Computed values

TiFePd2 (I4/mmm, tetragonal) by HSE06 → calculated band gap 0.00 eV
C6H14Cl4CoN2 (P2_1/c, monoclinic) by HSE06+D3 → calculated band gap 4.79 eV
Ag3AuIn8 (I4_122, tetragonal) by HSE12 → calculated band gap 0.00 eV
CoPd2Sb8 (P-1, triclinic) by BEEF-vdW → calculated band gap 0.00 eV
Ni3Sn-type Ti3In by r2SCAN-L → calculated band gap 0.00 eV
Ga6AlP6As (R3m), at 2 GPa by HSE06 → calculated band gap 1.91 eV
Au3In4Sn (P4mm) by optB88-vdW → calculated band gap 0.00 eV
KYIn2I6 (R3, rhombohedral) by LAK → calculated band gap 2.89 eV
HfTi4C5 (R-3m, rhombohedral), +3% strain along the [11-20] axis, no transverse cell relaxation by PBEsol → calculated band gap 0.00 eV
Ca2CdO3 (C2/c, monoclinic) by HSE06 → calculated band gap 3.46 eV
Ag2CuSiO4 (I-4) by BEEF-vdW → calculated band gap 0.00 eV
PdAuAl2 (P-3m1) by HSE06 → calculated band gap 0.00 eV
post-perovskite MgGeO3 (Cmcm), +2% biaxial strain in the (100) plane by PBEsol → calculated band gap 2.47 eV; vs experiment: unstrained MgGeO3 (Pbca): optical gap = 5.68 eV (polycrystal, 295 K, diffuse reflectance)
YC (P6_3/mmc, hexagonal) by HISS+SOC → calculated band gap 0.00 eV
Ge3ZrO8 (P-42m) by M06-SX → calculated band gap 3.99 eV
NaScRuH6 (F-43m, cubic), fixed NaLaRuH6 cell by HSE06 → calculated band gap 3.39 eV
stannite Cu2CdSiTe4 (I-42m, tetragonal) by PBEsol → calculated band gap 0.39 eV
C20H14S2 (P21/c), at 4 GPa by HSE06+D3 → calculated band gap 1.38 eV
NaNCO (Pm, monoclinic) by HSE06 → calculated band gap 5.83 eV
TiSn2Se6, sheet, +4% biaxial strain in its plane by PBEsol → calculated band gap 0.00 eV
Cu2CdGeSe2Te2 (C2), -0.8% biaxial strain in the (010) plane by r2SCAN → calculated band gap 0.15 eV
CrTl (Fd-3m, cubic) by mBEEF → calculated band gap 0.00 eV
Hf2ZrNi4Si4 (Immm) by PBEsol → calculated band gap 0.00 eV
PtNi2Cu2Al5 (P4mm, tetragonal) by r2SCAN → calculated band gap 0.00 eV
Ba2BiTaO6 (R-3) by AM05 → calculated band gap 2.47 eV; vs experiment: Ba2BiTaO6 (R-3): band gap = 3.2 eV (film, 40 nm, optical absorption)
C7H8O2Te (P-1), +0.75% uniaxial strain along [010] by HSEsol → calculated band gap 2.96 eV
O (I4/mmm, tetragonal) by HSE12 → calculated band gap 0.00 eV
Yb2AgAuIn4 (Amm2, orthorhombic), +1.5% [010] uniaxial strain by LDA (remark: 4f levels left out) → calculated band gap 0.00 eV
Cd3Zn4Te7 (Cm) by PBEsol → calculated band gap 0.89 eV
CaYIr2Ga (Imm2, orthorhombic) by PBEsol → calculated band gap 0.00 eV
Na4ZnBi2 (R-3m) by vdW-DF-cx → calculated band gap 0.17 eV
beta-GaSe, -1% [0001] uniaxial strain by B3LYP → calculated band gap 2.13 eV; vs experiment: unstrained GaSe (P63/mmc): band gap = 2.0 eV